DFT results

CeSeF (P63/mmc) was studied in DFT-PBEsol, where its spin polarisation near the Fermi level equals 97.30 % and its largest spin moment on one atom equals 0.883 μB.

lithium niobate-type MgTiO₃ was studied in PBEsol+DMFT, where its calculated band gap equals 4.85 eV. As measured, MgTiO3 (R-3) has a band gap of 3.7 eV (298 K).

AgAlTe₂ (I4̄2d, no. 122) was studied in PBEsol+D3(BJ), where its volume equals 28.8 Å³/atom. Experiment gives it a volume of 29.31 Å³/atom (diffraction).

PtNi₃S₆ (R3̄, no. 148) (R-3 order with 50% unlike pairs) was studied in DFT-r2SCAN, where its density equals 6.038 g/cm³, its mean distance to the nearest neighbour equals 2.300 Å, its lattice constant a equals 5.870 Å and its lattice constant c equals 31.16 Å.